## yttrium oxyorthogermanate [Cmc21, No. 36], using the Bi2GeO5 cell parameters
r2SCAN results
mean nearest-neighbor separation: 1.971 Å
mean distance between the yttrium site and the 6 closest atoms: 2.314 Å

## Zn2Ge2P3Sb [C2]
HSE06 results
calculated lowest direct bandgap: 1.417 eV

## Zr3PbO8 [C222]
r2SCAN results
atomic volume: 15 Å³/atom

## NbCd3 [Pm-3m, No. 221]
HISS results
calculated energy band gap: 0.0 eV

## H-phase Ti2AlC
r2SCAN results
a: 3.055 Å
unit-cell parameter c: 13.71 Å
calculated density: 4.036 g cm⁻³
mean nearest-neighbor separation: 2.299 Å
shortest Al nearest-neighbor distance: 2.885 Å
observed: a = 3.04, c = 13.6 Å (powder, XRD), density 4.1 g/cm³ (211 MAX phase)

## MgRh5 [R32, No. 155], (0001) biaxial strain, ε_∥ = +2.4%, ε_⊥ = 0
HSE06 results
calculated energy band gap: 0.0 eV

## InAl3Ga3P4Sb3 [Cm, No. 8], biaxially strained by -3% in the (001) plane
DSH results
calculated energy band gap: 0.8 eV

## MgIn2SeS3 [P1, No. 1]
r²SCAN+D4 results
minimum optical phonon frequency ω_min at the Γ point (imaginary modes negative): 78.21 cm^-1
average high-frequency dielectric constant: 5.151
polarization-averaged long-wavelength refractive index: 2.269